## GeSi2O6 [C2], In substituting for Ge, 1 in 4
PET-OMat-S (machine-learned potential) results
substitution energy: 2.7 eV

## BeZnO2 [I-42d], (110) surface, 9.0 Å film
LDA results
electron affinity: 4.0 eV

## tungstenite (tungsten(IV) sulfide) [P6_3/mmc], W-site Nb, substituted fraction x = 1/8
PBE+D3(BJ) results
substitution energy: -0.7 eV

## ordered Mg0.5Zn0.5O [P4/mmm]
LDA results
volume: 9 Å³ per atom

## W [Im-3m], (110) surface, 6.7 Å film
WC results
work function: 4.9 eV
lab value: work function 5.18 eV (single crystal, (110) face, extrapolated to 0 K from 1845-2136 K, thermionic)

## Ga3AsP2 [P2_1], Ga-site Cd (site 2 of 3), substituted fraction x = 1/12
GGA-PBEsol results
substitution energy: 1.3 eV

## Zn3S2Se [Imm2]
HSE06@PBE results
calculated smallest direct gap: 2.930 eV

## Mn2InB2 [Cmmm]
GGA-PBEsol results
volume: 10 Å³ per atom

## La2Ni2In [P4/mbm], (100) surface, 15.0 Å film
GGA-PBEsol results
mean distance to the nearest neighbour: 2.698 Å
distance between the film's outermost nuclei: 13.85 Å
shortest distance between two atoms: 2.439 Å

## cubic strontium difluoride [Fm-3m], Sr-site Ca, substituted fraction x = 1/8
SevenNet-0+D3(BJ) (machine-learned potential) results
substitution energy: 0.2 eV

## ordered InTe0.5Se0.5 [P4/mmm], (110) slab, 15.3 Å thick layer
SevenNet-0 (machine-learned potential) results
surface energy: 0.1 J/m²

## TiNbSi2 [Immm], (010) surface, 4.5 Å film
GGA-PBEsol results
surface energy: 1.4 J/m²

## cadmium pyrovanadate [C2/m]
GGA-PBEsol results
shortest distance between two atoms: 1.704 Å

## HfGeO4 [Cmmm], (100) surface, 12.9 Å film
LDA results
mean distance to the nearest neighbour: 1.891 Å
distance between the film's outermost nuclei: 12.51 Å
shortest distance between two atoms: 1.776 Å

## AgAlTe2 [R-3m]
RPBE results
density of states within about 0.4 eV of the Fermi level: 0.306 states/eV per atom

## NaSnN [P63mc], (11-20) surface, 8.3 Å film
PET-MAD-S 1.6+D3(BJ) (machine-learned potential) results
surface energy: 1.0 J/m²

## ZrTi3Si8 [Cm], Nb substituting for Ti (site 2 of 2), 1 in 6
GGA-PBEsol results
density of states within about 0.4 eV of the Fermi level: 0.310 states/eV per atom

## Ga2InN3 [P2_1/m]
RPBE results
remark: doubtful: it includes the strain energy of another functional's geometry
energy of formation: 0.3 eV per atom

## GaAlN2 [P3m1]
HSE06@PBE results
calculated smallest direct gap: 3.970 eV

## MgZnCd4O6 [Cm]
SevenNet-l3i5 (machine-learned potential) results
energy of formation: -1.3 eV per atom

## hexagonal-diamond germanium, biaxially strained by +2.4% in the (0001) plane
GGA-PBEsol results
lattice constant a: 4.102 Å
lattice constant c: 6.559 Å
lab value: Ge (P63/mmc): a = 3.986, c = 6.577 Å (nanostructure, synchrotron X-ray diffraction)

## Ga3AlN3As [P3m1], C substituting for N (site 3 of 3), 1 in 12
GGA-PBE results
remark: doubtful
density of states within about 0.4 eV of the Fermi level: 0.085 states/eV per atom

## thallium bismuth ditelluride [R-3m], (11-20) slab, 9.0 Å thick layer
HSE06@PBE results
ionization potential: 4.7 eV

## Ga2AlPAs2 [P3m1], (11-20) surface, 7.9 Å film
GGA-PBEsol results
mean distance to the nearest neighbour: 2.388 Å
distance between the film's outermost nuclei: 6.591 Å
shortest distance between two atoms: 2.329 Å